Calculated properties

r2SCAN predicts that ordered In0.5Ga0.5VO4 [P2] (1/1 superlattice) has an average nearest-neighbor distance around In (CN = 6) of 2.148 Å and an average nearest-neighbor distance around Ga (CN = 6) of 2.024 Å.
WC predicts that NbNiPd [Pmmm] (1/1 superlattice) has a formation enthalpy of -0.33 eV per atom.
SCAN gives M'-yttrium tantalate (remark: doubtful: it includes the strain energy of another functional's geometry) a formation enthalpy of -3.62 eV per atom. Measurements on it find a formation enthalpy of -2067 kJ/mol (M' monoclinic, powder, 298 K, oxide melt solution calorimetry with literature oxide enthalpies).
EAM (force field) gives CoNiCu2 [Imm2] an average volume per atom of 11.5 A^3/atom.